crystal; space group; case; theory; remark; computed band-gap energy [eV]; expt.
3C-silicon carbide; F-43m; -; GW (G₀W₀@PBE); -; 2.14; band gap 2.2 eV (3C, bulk)
ordered AlP0.25As0.75; R3m; -; GW (G₀W₀@PBE); doubtful: the k-mesh, or the interpolation on it, may be too coarse; 2.05; -
Ge2S5SbV; P3m1; -; HSEsol; doubtful: the k-points may have missed a band edge, or a crossing of bands; 0.90; -
CoFe5Ni4; C2/m; +2.25% shear strain between [010] and [001]; PBE; -; 0.00; -
CaAl2Si2-type BaCd2As2; P-3m1; -; PBEsol; -; 0.29; band gap 0.73 eV (powder, photoluminescence)
InS; -; sheet, +0.75% uniaxial strain in its plane, at right angles to a shortest lattice vector; r2SCAN; -; 2.04; -
BiSbSe3; Cm; -; LDA; doubtful: the gap is so narrow that the bands may be crossed or inverted; 0.14; -
cubic potassium niobate; -; +3% biaxial strain in the (001) plane; GW (G₀W₀@PBE); -; 2.00; -
CoIrNi2Si4; Pm; +2.4% biaxial strain in the (001) plane; SCAN; -; 0.00; -
CGe2Si; P3m1; at 8 GPa; PBE; -; 0.00; -
MoS2 (molybdenum disulphide); -; freestanding sheet, +3.6% biaxial strain in its plane; revPBE; -; 0.88; -
Ga2Pb; Fd-3m; -; PBE+rVV10L; -; 0.00; -
rocksalt cesium bromide; Fm-3m; -; GW (G₀W₀@PBE); -; 6.57; CsBr (Pm-3m): band gap 7.3 eV
ordered Mg0.5Zn0.5O; Cm; Cm order with 50% unlike pairs; RPBE; -; 1.98; Mg0.5Zn0.5O (alloy, P63mc): band gap 4.5 eV (film)
Mn2P2S3Te3; -; freestanding sheet; PW91; -; 0.00; -
GeN2OSi; Cm; +3% biaxial strain in the (001) plane; r2SCAN; -; 3.42; -
CdZnSSe; P3m1; +1% biaxial strain in the (0001) plane; GW (G₀W₀@LDA); -; 1.82; Cd0.5Zn0.5S0.5Se0.5 (wurtzite, P63mc): band gap 2.43 eV (film, 300 K, optical transmission)
MgO (magnesium oxide); -; +2% biaxial strain in the (001) plane; r2SCAN; -; 5.41; unstrained MgO (NaCl type, Fm-3m): band gap 8.0 eV
2H-SnS2; P-3m1; -; B3LYP; -; 2.41; band gap 2.1 eV (n-type)
Al7As5P2; R3m; -; LDA; -; 1.44; -
K4S4Sn; P-43m; -; GW (G₀W₀@PBE); -; 3.43; -
Al3O8ScZn2; R-3m; +1.6% biaxial strain in the (0001) plane; HSE06; -; 5.33; -
ordered Ge1.5Si1.5N4; R-3m; +1.2% uniaxial strain along [1-100]; PBEsol; -; 1.57; -
orthorhombic silicon disulfide; -; -; GW (G₀W₀@LDA); -; 4.25; -